C₂₈H₂₆N₄S₄ [P-1], pressurized to 1.5 GPa by rVV10 (remark: doubtful: the cell isn't fully relaxed) -> volume 9.2 Å3/atom [measured: C28H26N4S4 (P-1) at ambient pressure: volume = 10.55 Å³/atom (133 K, diffraction)]
AlTaO₄ [Cmcm] by BLYP -> volume 12.7 Å3/atom [measured: AlTaO4 (C2/m): volume = 11.73 Å³/atom (diffraction)]
Nb₂V₃Mo [R-3m], -3% equibiaxial strain in (0001) by mBEEF -> volume 14.9 Å3/atom
PtRuNi₂Al₄ [Amm2] by DFT (r2SCAN) -> volume 12.8 Å3/atom
Ti3Sn [Cmcm], -4.5% biaxial strain in the (001) plane by r2SCAN+D3(BJ) -> volume 16.4 Å3/atom
B20 PtAl, uniaxial strain ε = +0.5% along [110] by MEAM (force field) -> volume 14.5 Å3/atom
NaTlRuF₆ [F-43m] by DFT-PBEsol -> volume 15.6 Å3/atom
AgAuGeO2 [C2/c] by hybrid DFT (HSE06) -> volume 16.5 Å3/atom
MgZnTe₂ [Pmn2₁], uniaxial strain ε = +2% along [100] by PET-MAD-S 1.6+D3(BJ) (machine-learned potential) -> volume 30.6 Å3/atom
WRuCo [P6₃/mmc] by PET-OMat-S (machine-learned potential) -> volume 13.3 Å3/atom
Cs2MgCoAg2S4 [C222] by hybrid DFT (HSE06) -> volume 27.6 Å3/atom
Mn₄FeRu₃Ni₄Al₄ [P-43m] by DFT-PBEsol -> volume 12.1 Å3/atom
MoRu5 [Cmmm], -1% biaxial strain in the (001) plane by PET-OMat-S (machine-learned potential) -> volume 14.0 Å3/atom
Y₃Sc₃AsTe₅ [Cm] by DFT-PBEsol -> volume 25.7 Å3/atom
Zr₆GeSb₂ [P-62m], P-62m ordering, 42% unlike pairs by PET-MAD-S 1.6 (machine-learned potential) -> volume 22.1 Å3/atom
Zr₂RuGe₂ [P4/mbm], uniaxial strain ε = +1% along [110] by DFT (r2SCAN) -> volume 17.6 Å3/atom
InGaAs2 [Cmmm] by DFT (r2SCAN) -> volume 21.1 Å3/atom
Fe3Co3Pt2 [Fmmm] by DFT-PBEsol -> volume 12.0 Å3/atom
MoPt₂ [Immm], -2% equibiaxial strain in (010) by DFT (r2SCAN) -> volume 14.8 Å3/atom [measured: unstrained MoPt2 (Immm): volume = 14.77 Å³/atom (diffraction)]
Pb3S2Te [P-3m1] by DFT-PBEsol -> volume 27.9 Å3/atom
GeSn₄S₇Se₃ [P3m1] by r2SCAN+rVV10 -> volume 23.3 Å3/atom
BaSb₄O₆ [P4/mmm] by SevenNet-l3i5 (machine-learned potential) -> volume 16.5 Å3/atom
W4Ta3Mo9 [Pm-3m], +2.4% biaxial strain in the (110) plane by DFT (r2SCAN) -> volume 16.5 Å3/atom
orthorhombic Ta₃N₅, uniaxial strain ε = +1.5% along [100] by DFT (r2SCAN) -> volume 12.9 Å3/atom [measured: unstrained Ta3N5 (Cmcm): volume = 12.82 Å³/atom (diffraction)]